[r²SCAN] Bi₂S₃ in Pccn, +0.8% biaxial strain in the (001) plane: atomic volume = 29.7 Å^3/atom; vs measured: unstrained Bi2S3 (Pnma): volume = 24.91 Å³/atom (diffraction)
[rVV10] C₆H₆AlIO₂ in P1̄, at 2 GPa: atomic volume = 10.9 Å^3/atom
[GGA-PBEsol] Sn₂Fe₂Y in I4/mmm: atomic volume = 19.5 Å^3/atom
[r²SCAN+D3(BJ)] VSe2 in P63mc: atomic volume = 20.3 Å^3/atom
[r²SCAN] Al₇Mo₆ in R3̄m, -2% uniaxial strain along [0001]: atomic volume = 14.6 Å^3/atom
[SCAN] YGe₂ in P6/mmm: atomic volume = 21.4 Å^3/atom
[r²SCAN+D3(BJ)] C₁₀H₆Te₂ in P1̄: atomic volume = 12.6 Å^3/atom; vs measured: volume = 13.11 Å³/atom (298 K, diffraction)
[r²SCAN+D3(BJ)] Cu6SnO8 in Fm-3m: atomic volume = 12.7 Å^3/atom